Lattice thermal conductivity at 300 K, by material and method

O3-NaCoO2 (R-3m). Calculations give 39.48 W/(m K) with Boltzmann equation in the hybrid HSE06, by the Boltzmann equation in HSE06, 26.17 W/(m K) with PET-OMat-S (machine-learned potential) and 40.71 W/(m K) with Boltzmann equation in r²SCAN+U. Experiment gives 37 W/(m K) (thermal conductivity, in the basal plane, 300 K).

chalcopyrite AgInTe2. Calculations give 1.6 W/(m K) with r²SCAN+rVV10, 2.938 W/(m K) with PBEsol and 2.27 W/(m K) with r2SCAN. In the lab it is 1.55 W/(m K) (thermal conductivity, chalcopyrite), 2.05 W/(m K) (thermal conductivity, polycrystal, 295 K, laser flash), 1.57 W/(m K) (thermal conductivity, polycrystal, 295 K, less the electrons' part, laser flash) and 0.015 W/(cm K), or 1.5 W/(m K) (thermal conductivity, chalcopyrite).

ZrSiO4 (I41/amd). Calculations give 23.35 W/(m K) with Boltzmann equation in PET-MAD, on a structure that the potential relaxed and DFT didn't, by the Boltzmann equation in a learned potential. In the lab it is 5.02 W/(m K) (thermal conductivity, zircon, ceramic, 298 K) and 0.05 W/(cm K), or 5 W/(m K) (thermal conductivity, zircon, ceramic).

BaZn2Sb2 (Pnma). Calculations give 1.11 W/(m K) with Boltzmann equation in PET-MAD, on a structure that the potential relaxed and DFT didn't, by the Boltzmann equation in a learned potential. In the lab it is 1.6 W/(m K) (thermal conductivity, 295 K, less the electrons' part, room-temperature lattice thermal conductivity).

cubic KY3F10. Calculations give 2.9 W/(m K) with r2SCAN. Measurements give 3 W/(m K) (thermal conductivity, cubic, 300 K).

B2 CsCl. Calculations give 1.3 W/(m K) with r²SCAN+rVV10. Experiment gives 0.95 W/(m K) (thermal conductivity, CsCl structure, 298 K) and 1 W/(m K) (thermal conductivity, 300 K).

Ta2AlC MAX phase (P63/mmc). Calculations give 40 W/(m K) with r2SCAN. Measurements give 28.4 W/(m K) (thermal conductivity, 298 K) and 28 W/(m K) (thermal conductivity, 300 K).

ceria (CeO2). Calculations give 15.45 W/(m K) with PBEsol, 13.95 W/(m K) with Boltzmann equation in r²SCAN and 14.23 W/(m K) with r2SCAN. In the lab it is 14.1 W/(m K) (thermal conductivity, polycrystal, 95% dense, 295 K).

orthorhombic BaSi2. Calculations give 1.4 W/(m K) with r2SCAN, 1.44 W/(m K) with Boltzmann equation in r²SCAN and 1.89 W/(m K) with Slack's formula on r²SCAN's elastic constants. Measurements give 1.55 W/(m K) (thermal conductivity, 293 K) and 1.38 W/(m K) (thermal conductivity, polycrystal, 295 K).

MnCO3 (R-3c). Calculations give 5.84 W/(m K) with Boltzmann equation in PET-OMat, on a structure that the potential relaxed and DFT didn't, by the Boltzmann equation in a learned potential. Measurements give 3.85 W/(m K) (thermal conductivity, polycrystal, 97% dense, 304 K, measured on a machined disk).

CsCl-type CsBr (Pm-3m). Calculations give 1.2 W/(m K) with r²SCAN+rVV10. Measurements give 0.96 W/(m K) (thermal conductivity), 0.92 W/(m K) (thermal conductivity, 318 K), 0.81 W/(m K) (thermal conductivity, 323 K) and 0.00924 W/(cm K), or 0.924 W/(m K) (thermal conductivity, 269.4 K, comparative).

Ru2Si3 (Pbcn). Calculations give 3.38 W/(m K) with Boltzmann equation in PBEsol. In the lab it is 4 W/(m K) (thermal conductivity, 300 K, lattice part, n-type) and 2 W/(m K) (thermal conductivity, 300 K).